DFT results

GeGaSbTe4, 2D sheet, two layers, turned 180°, Te over Sb | rVV10 | unit-cell edge length a 4.162 Å | mean nearest-neighbor separation 2.911 Å | height difference Δz between the highest and lowest atoms 25.14 Å | centre-to-centre interlayer spacing 14.02 Å
Zr-Nb-Hg compound Zr3Nb3Hg2 (space group #148), 2 + 2 superlattice | GGA-PBEsol | crystallographic density Dx 10.19 g/cm³ | mean nearest-neighbor separation 2.705 Å | unit-cell edge length a 7.595 Å | c 18.65 Å | mean bond length at the Zr site for 14-fold coordination 3.145 Å | mean bond length at the Nb site for 14-fold coordination 3.105 Å
Zr2S2SeTe (space group #156) | PBE+D3(BJ) | calculated band gap 0.00 eV
Ga2TeSe, 2D sheet, two layers, parallel, Se over Te | HSE06@PBE (remark: doubtful) | EA 3.53 eV
palladium platinum telluride PdPtTe2 (space group #11) | LDA | DOS within ~0.4 eV of EF 0.490 states/eV per atom
AgPtCuAl (space group P4/mmm), 2 + 2 superlattice | LDA | formation enthalpy -0.40 eV/atom
indium sulfide InS, 2D sheet, two layers, turned 180°, S over In | PBE+D3(BJ) | unit-cell edge length a 3.863 Å | mean nearest-neighbor separation 2.529 Å | height difference Δz between the highest and lowest atoms 13.29 Å | centre-to-centre interlayer spacing 8.107 Å
AgLi2Bi (space group Fm-3m) | GGA-PBEsol (remark: doubtful: the cell's symmetry or starting geometry may have kept it from a lower structure) | formation enthalpy -0.36 eV/atom
Ag-Cu-In-Sn compound Ag5CuInSn (space group #6), 2 + 2 superlattice | GGA-PBE | crystallographic density Dx 9.403 g/cm³ | mean nearest-neighbor separation 2.915 Å | unit-cell edge length a 5.167 Å | lattice constant b 5.990 Å | c 9.544 Å | β (conventional cell) 90.07 °
Ta2MoWN4 (space group P-6m2), 1 + 1 superlattice | r²SCAN | crystallographic density Dx 13.78 g/cm³ | mean nearest-neighbor separation 2.197 Å | unit-cell edge length a 2.906 Å | c 11.50 Å | mean bond length at the Mo site for 6-fold coordination 2.216 Å | mean bond length at the W site for 6-fold coordination 2.193 Å
Ge2STe (space group #26) | LDA | volume 23.2 Å³/atom
ZrSnSe2S2 (space group P3m1), 2 + 2 superlattice | GW (G0W0@PBE) | calculated band gap 1.15 eV
SnGePAs (space group #8) | PET-OMat-S (machine-learned potential) | volume 22.0 Å³/atom
lead hafnium zirconium oxide Pb2HfZrO6 (space group #99), 2 + 2 superlattice | GGA-PBEsol | formation enthalpy -2.61 eV/atom
lanthanum rhodium arsenide LaRhAs (space group #109) | r²SCAN | unit-cell edge length a 4.201 Å | c 14.97 Å | crystallographic density Dx 7.962 g/cm³ | mean nearest-neighbor separation 2.705 Å | mean bond length at the La site for 12-fold coordination 3.235 Å [experiment: a = 4.187, c = 14.95 Å (diffraction)]
cubic antiperovskite Cu3PdN | LDA (remark: doubtful: it includes the strain energy of another functional's geometry) | formation enthalpy 0.03 eV/atom